Calculated properties

According to PBEsol+D3(BJ), monoclinic C1 O8 Si1 Sn2 [C2] ((100) in-plane biaxial strain of +2%) has an average electron effective mass of 0.67 m₀.
According to LDA, orthorhombic Hf1 O8 Sn1 Zr2 [Amm2] (remark: doubtful: it includes the strain energy of another functional's geometry) has a formation enthalpy of -3.40 eV per atom.
According to rev-vdW-DF2, orthorhombic Ta1 Te8 W3 [Imm2] has a formation enthalpy of -0.11 eV per atom.
At the PBE level, L12 MnNi3 [Pm-3m] (-2.25% biaxial strain in the (001) plane, other dimensions held) shows an average distance from each atom to its closest neighbor of 2.465 Å, a d_min(Ni–first shell) of 2.465 Å and a longest Ni–X distance (X = first-shell neighbor) of 2.493 Å.
According to PBE, trigonal Nb1 S1 Se3 W1 [P3m1] has a density of states N(E) averaged over approximately EF ± 0.2 eV of 0.483 states/eV per atom.
At the r²SCAN level, Cu3Bi3Sn2 [P4mm] shows a formation enthalpy of 0.31 eV per atom.
According to WC, trigonal Al2 B1 N3 [P3m1] (pressure: 9 GPa) has a volume of 8.7 Å^3/atom.
At the SCAN level, hexagonal Al3 N8 Nb3 [P-6] (pressure: 15 GPa) shows a calculated lowest direct band-gap energy E_dir of 1.683 eV.
According to vdW-DF-C09, Cu3CoNi2P3 [Amm2] (-1.5% biaxial strain in the (010) plane, other dimensions held) has a total DOS at the Fermi energy of 0.491 states/eV per atom, an energy relative to the unstrained structure of 6.595 meV/atom and a mean in-plane stress σ∥ (positive = tensile) of -6.296 GPa.
At the MACE-MPA-0 (machine-learned potential) level, orthorhombic Co2 Fe2 Ni1 Pt1 [Amm2] ((001) in-plane biaxial strain of -2%) shows an energy relative to the unstrained structure of 2.351 meV/atom and a mean in-plane stress σ∥ (positive = tensile) of -1.301 GPa.
At the SevenNet-l3i5 (machine-learned potential) level, hexagonal tantalum nitride [P63/mmc] (under biaxial strain of -1.5% in the (11-20) plane, other dimensions fixed) shows an energy relative to the unstrained structure of 11.46 meV/atom and a mean in-plane stress σ∥ (positive = tensile) of -11.47 GPa.
According to r²SCAN, hexagonal Au1 In3 Ni4 [P-6m2] has a net spin moment of 0.30 μ_B/atom.
According to r²SCAN, CuPt-ordered Ga0.5Al0.5As (-0.75% strain applied along the [0001] axis) has a volume of 22.7 Å^3/atom.
At the PBEsol level, cubic Ca1 O6 Pb1 Sn1 Zr1 [F-43m] shows a calculated E_gap of 3.04 eV.
At the WC level, BaMnSb2 [I4/mmm] (at 3 GPa) shows a volume of 27.4 Å^3/atom. Experimentally, BaMnSb2 (I4/mmm) at ambient pressure has a volume of 31.22 Å³/atom (diffraction).
According to PBE, tetragonal Na2 Zn1 [I4/mcm] (remark: doubtful; without LO-TO splitting) has a maximum zone-center phonon frequency (no LO-TO splitting) of 153 1/cm.
At the PBE+D3(BJ) level, Ti2CS2 [I4/mmm] (-1% biaxial strain in the (001) plane) (remark: doubtful) shows a density of states N(E) averaged over approximately EF ± 0.2 eV of 0.236 states/eV per atom.
At the PET-MAD-S 1.6 (machine-learned potential) level, hexagonal Li2 Mg1 Pb1 [P63/mmc] shows a C44 of 13.34 GPa, a Poisson's ratio νH in the Hill approximation of 0.208, a polycrystalline longitudinal sound velocity of 3.549 km/s, a shear sound speed (polycrystalline) of 2.154 km/s and a θD^el of 250.6 K.
According to SevenNet-0+D3(BJ) (machine-learned potential), Mg2PBr [R3m] (remark: without LO-TO splitting) has a maximum zone-center phonon frequency (no LO-TO splitting) of 424 1/cm.
According to rSCAN, rhombohedral ordered Sc0.8In0.2N [R-3m] has an average electron effective mass of 0.40 m₀.
According to PBE, monoclinic Ir1 Ni2 Pt1 Si4 [Pm] has a unit-cell parameter a of 5.336 Å, a lattice parameter b of 3.494 Å, a lattice parameter c of 5.875 Å, a crystallographic density Dx of 9.354 g/cm3, an average distance from each atom to its closest neighbor of 2.366 Å and a β (conventional cell) of 90.29 °.
At the LDA+U level, MgZn3O4 [Pm] (+2.25% shear strain between [001] and [100]) shows an energy relative to the unstrained structure of 0.747 meV/atom and a stress in shear of 0.913 GPa.
At the EAM (force field) level, TaMg [Pm-3m] (remark: doubtful: the cell is unstable against strain in DFT) shows a B0 of 166 GPa.
At the PBEsol level, trigonal Al1 N3 Sc2 [P-3m1] (+0.8% strain applied along the [0001] axis) (remark: without LO-TO splitting) shows a maximum zone-center phonon frequency (no LO-TO splitting) of 694 1/cm.